Calculated properties

formula  space group  system  experiment  theory  remark  net moment [μB/atom]
nickel chromium tin oxide (NiCr₂SnO₆)  R3  -1.5% biaxial strain in the (11-20) plane  -  PBEsol  -  0.40
Mn₃PtPdNi₇ intermetallic  Pmmm  -  -  SOGGA  -  1.17
niobium vanadium fluoride (NbVF₆)  I4/mmm  -1% biaxial strain in the (110) plane  -  PBEsol  -  0.00
HfCo₂Sn intermetallic  Pm3̄m  -  HfCo2Sn (Fm-3m): saturation moment per atom = 0.5025 μB (polycrystal, SQUID magnetometry)  PBEsol  doubtful  0.31
Mn4FePtNi4  P4mm  -0.8% biaxial strain in the (001) plane  -  r2SCAN  -  2.17
CoPtCu5  Cm  -  -  vdW-DF-cx  -  0.23
Li2BaCrO4  I-42m  spins parallel  -  MN15-L  -  0.25
HfCuF6  P-3  -  -  PBEsol  doubtful  0.13
iron magnesium germanide (FeMg₆Ge₂)  P6̄2m  -3% biaxial strain in the (11-20) plane  -  BEEF-vdW  -  0.17
VFeCoGa  F-43m  -  -  r2SCAN  doubtful  0.27
VBr₂I  Ama2  spins 90° spiral  -  HSE06+D3(BJ)  -  0.00
VWS₃Se  P3m1  -  -  r2SCAN+D3(BJ)  -  0.16